Formula & Space group & System & Functional & Remark & Theoretical direct band gap [eV] & lab value \\
\hline
Y$_2$Ga$_2$AlInN$_6$ & P1 & uniaxial [001] strain of +1.5%, laterally clamped & HSE06@PBE & - & 3.464 & - \\
t-hafnium oxide & - & (001) plane strained biaxially by +0.5% & LDA & - & 4.449 & unstrained HfO2 (phase not stated): smallest direct gap 5.9 eV \\
Mo2Se3Te & P3m1 & -3% biaxial strain in the (0001) plane & GW (G₀W₀@PBE) & doubtful & 1.139 & Mo2Se3Te (alloy, P63/mmc): optical gap 1.42 eV (1 layer, photoluminescence peak) \\
GeAs$_2$CSe$_5$ & P3m1 & - & HSE06@PBE & doubtful: the step to a band edge, which was taken from another method's bands, may not hold here & 0.356 & - \\
scandium tantalate & P$\bar{4}$m2 & at 4.5 GPa & GW (G₀W₀@PBE) & - & 4.270 & - \\
anatase titanium dioxide & I4$_1$/amd & (001) plane strained biaxially by +1% & GW (G₀W₀@PBE) & - & 3.890 & unstrained TiO2 (anatase, I41/amd): smallest direct gap 3.98 eV (experiment quoted from earlier work) \\
ScInGa$_2$N$_4$ & Pm & [100] axis strained uniaxially by +3% & HSE06 & - & 2.392 & - \\
Li2Nb4O11 & C2/m & - & PBE+D3(BJ) & - & 2.701 & - \\
LuYTa2O8 & C2 & - & LAK & - & 4.960 & - \\
MgCu2TiO4 & C2/m & +3% biaxial strain in the (100) plane, other dimensions held & PBE & - & 1.012 & - \\
wurtzite magnesium telluride & - & (0001) plane strained biaxially by -3% & LDA & - & 2.415 & unstrained MgTe (β, wurtzite, P63mc): band gap 3.49 eV (direct) \\
Ga$_8$P$_7$Sb & Cm & [010] axis strained uniaxially by +4.5% & HSE06@PBE & - & 0.869 & - \\
PbSrTi$_2$O$_6$ & Fm$\bar{3}$m & lattice parameters set to BaSrTi$_2$O$_6$ values & LDA & - & 1.860 & - \\
ScGaN$_2$ & R$\bar{3}$m & lattice parameters set to ScInN$_2$ values & PBE & - & 1.613 & - \\
GeHfO$_4$ & P6$_3$mc & - & LDA & - & 4.613 & - \\
SnMoS4 & P-6m2 & +4.5% uniaxial strain along [0001], other dimensions held & HSE06@PBE & - & 1.530 & - \\
CaZn$_2$P$_2$ & P$\bar{3}$m1 & - & HSE06@PBE & - & 1.921 & - \\
platinum disulfide & - & free-standing 2D crystal, under an in-plane biaxial strain of +2.4% & GFN1-xTB (tight binding) & - & 1.371 & - \\
gallium niobate & C2/m & - & HSE06@PBE & - & 5.843 & - \\
beta-copper(I) chloride & - & (0001) plane strained biaxially by +3% & LDA & - & 1.024 & unstrained CuCl (zincblende, F-43m): band gap 3.4 eV \\
wurtzite GaP & P63mc & +1.5% biaxial strain in the (11-20) plane & PBEsol & - & 1.257 & GaP (P63mc): band gap 2.19 eV (nanostructure, film, 10 K, photoluminescence excitation) \\
H$_2$CdO$_2$ & P$\bar{3}$m1 & (0001) plane strained biaxially by -0.5% & PBE+D3(BJ) & - & 2.069 & - \\
β-silicon carbide & - & (110) plane strained biaxially by +1.5% & GW (G₀W₀@PBE) & - & 5.340 & unstrained SiC (3C, F-43m): smallest direct gap 6.0 eV (298 K) \\
Sc$_3$GaO$_6$ & R3 & lattice parameters set to In$_3$GaO$_6$ values & PBE & - & 3.847 & - \\